Within DFT (r2SCAN), a (001)-oriented surface of rutile MgF2 (space group P42/mnm) (7.5 Å thick) is found to have an electron affinity of 1.3 eV.
Experimentally, WS2 (R3m) has an electron affinity of 3.62 eV (film, 1 layer, inverse photoemission with UPS). A two-dimensional crystal of WS2 (space group P63/mmc) (thickness of 4 layers) was studied in HSE06@PBE, where its electron affinity equals 3.7 eV.